Simulation summary

With PET-MAD-S 1.6 (machine-learned potential), we obtain for AlGa3In2As6 [P3m1, trigonal] a volume of 24.7 A^3/atom.

Calculations on CrCo2 [I4/mmm] with rSCAN yield a near-Fermi-level density of states (DOS, window half-width ≈ 0.2 eV) of 1.338 states/eV per atom and a ⟨vF⟩ of 2.815 10⁵ m/s.

Calculations on Zn2SnGeO6 [R3] (-1.6% biaxial strain in the (0001) plane) with rigid-ion Morse (force field) yield an E_strain of 6.731 meV/atom and an average in-plane stress (σxx + σyy)/2 (tensile > 0) of -6.717 GPa.

Calculations on Y3Mn8Pb4 [P63mc] with DFT-PBE yield a net magnetic moment μ of 1.06 μB/atom.

With vdW-DF2, we obtain for AuNi4Co2Fe [Pmm2, orthorhombic] (on the lattice of FeCo2Ni4Cu) a net magnetic moment μ of 0.99 μB/atom.

With DFT-PBE, we obtain for Pb2SnTiO6 [R3m] an E_form of -1.84 eV atom⁻¹.

With DFT-r2SCAN, we obtain for AlGa3P4 [Cm, monoclinic] an a-axis lattice constant of 12.79 Å, a b-axis lattice constant of 3.858 Å, a cell length c of 6.681 Å, a volumetric mass density of 3.682 g cm⁻³, an average nearest-neighbor distance ⟨dNN⟩ of 2.361 Å and a conventional unit cell angle β of 100.0 deg.

Calculations on GeSiCSn [P3m1, trigonal] with DFT (LDA) yield a volume of 16.6 A^3/atom.

With DFT-PBEsol, we obtain for sillimanite (Al2SiO5) [Pnma, orthorhombic] a maximum distance from Si to its first-shell neighbors of 1.655 Å.

With DFT-PBE, we obtain for anatase (TiO2) a volume of 11.7 A^3/atom. In experiments on it, the volume is 11.37 Å³/atom (298 K, diffraction).

Calculations on WCrO6 [P4/mmm] with r2SCAN+rVV10 yield a near-Fermi-level density of states (DOS, window half-width ≈ 0.2 eV) of 0.471 states/eV per atom.

With PBE0, we obtain for CoMn4Li7O12 [C2, monoclinic] (+2% biaxial strain in the (001) plane, other dimensions held) (remark: not the ground state) a net magnetic moment μ of 0.58 μB/atom.

Calculations on M'-TaYO4 with DFT-PBEsol yield a closest interatomic contact involving tantalum of 1.875 Å.

Calculations on CuCoSi2 [Pmn21, orthorhombic] with DFT-PBE yield a near-Fermi-level density of states (DOS, window half-width ≈ 0.2 eV) of 0.389 states/eV per atom.

Calculations on CaLi4N2 [I41/amd, tetragonal] (+2.4% biaxial strain in the (001) plane) with SevenNet-l3i5 (machine-learned potential) yield an E_strain of 5.734 meV/atom and an average in-plane stress (σxx + σyy)/2 (tensile > 0) of 2.808 GPa.

Calculations on TiSiO4 [Cmmm] (+2% uniaxial strain along [001]) with DFT-PBEsol yield a theoretical direct band gap of 1.067 eV.

With DFT-PBEsol, we obtain for HgMg2SeTe2 [I-4m2, tetragonal] a volume of 31.2 A^3/atom.

With vdW-DF-cx, we obtain for NiFeLi2O4 [I-4m2, tetragonal] (-0.8% biaxial strain in the (110) plane) a theoretical bandgap of 0.00 eV.

Calculations on Heusler Co2MnGe with AM05 (remark: doubtful: it includes the strain energy of another functional's geometry) yield an E_form of -0.23 eV atom⁻¹. Experimentally, it has a formation enthalpy of -127 kJ/mol (give or take 0.031, at 298 K, by direct synthesis calorimetry).

With mBJ, we obtain for Al3InZn2O8 [R-3m, rhombohedral] a theoretical direct band gap of 4.827 eV.

With DFT-PBE, we obtain for Ta3NbRu4 [Pmmm] a near-Fermi-level density of states (DOS, window half-width ≈ 0.2 eV) of 0.863 states/eV per atom.

Calculations on Hf2SnO6 [Immm] with DFT-PBE yield an E_form of -2.76 eV atom⁻¹.

With HSE06@PBE, we obtain for Si2GeO6 [C2, monoclinic] a theoretical direct band gap of 6.776 eV.

With DFT-HSE06, we obtain for TiZrBa2O6 [P4/mmm, tetragonal] (at 8 GPa) a theoretical direct band gap of 3.894 eV.